With HSE06, we obtain for the Sc-Rh-Pt compound ScRh2Pt (space group P4/mmm) an electronic DOS in a window of about ±0.2 eV centered on the Fermi energy of 0.571 states/eV per atom, an average Fermi velocity of 6.052 10⁵ m/s, a VRH shear modulus G of 114.0 GPa, a Young's modulus (Voigt–Reuss–Hill average) of 290.4 GPa, an elastic stiffness constant C11 of 325.6 GPa and an elastic stiffness constant C12 of 150.7 GPa.

With PBEsol, we obtain for C5 Si2 Ta2 V1 (space group P3m1) a wavenumber of the lowest-lying optical phonon at the Brillouin zone centre (negative if imaginary) of 35.95 cm-1.

With r2SCAN, we obtain for Th2NAsO (space group P3m1) (+1.5% biaxial strain in the (0001) plane) an ε_⊥ (normal to the (0001) plane) of -1.138 %.

Calculations on SnTi2Te6 (tin titanium telluride) (space group P-31m) with rev-vdW-DF2 yield an average volume per atom of 30.2 A^3/atom.

With PBEsol, we obtain for K4PdPtS4 (potassium palladium platinum sulfide) (space group Cm) a mean clamped-ion dielectric constant of 5.530 and a directionally averaged long-wavelength refractive index of 2.352.

Calculations on Al4 In1 P4 Sb1 (space group Cm) with SevenNet-l3i5 (machine-learned potential) yield a formation energy from the elements of -0.45 eV atom⁻¹.

With TM, we obtain for the Y-Ru-Ni-Zn compound Y2RuNiZn (space group Imm2) an electronic DOS in a window of about ±0.2 eV centered on the Fermi energy of 0.663 states/eV per atom.

Calculations on RhAlBr6 (space group C2) with HSE06+D3 yield a unit cell dimension a of 6.326 Å, a lattice parameter b of 10.95 Å, a unit cell dimension c of 6.632 Å, a crystal density of 4.617 g/cm3, a mean nearest-neighbour distance of 2.476 Å and an angle β between the conventional lattice vectors a and c of 107.5 °.

Calculations on BiNbO4 (space group P-1) with HSE06 yield a computed VBM–CBM gap of 3.84 eV. As measured, it has an optical gap of 3.36 eV (at an unstated temperature, by diffuse reflectance, on a polycrystal).

With HISS+SOC, we obtain for TaB4 (tantalum boride) (space group P63/mmc) (remark: without LO-TO splitting) a highest optical phonon frequency at Γ of 983 cm-1.

With PBEsol, we obtain for LaCo2In2B (lanthanum cobalt indium boride) (space group P4/mmm) a wavenumber of the lowest-lying optical phonon at the Brillouin zone centre (negative if imaginary) of 91.61 cm-1.

With r2SCAN-L, we obtain for CaCdSi (calcium cadmium silicide) (space group Cmcm) an electronic DOS in a window of about ±0.4 eV centered on the Fermi energy of 0.173 states/eV per atom.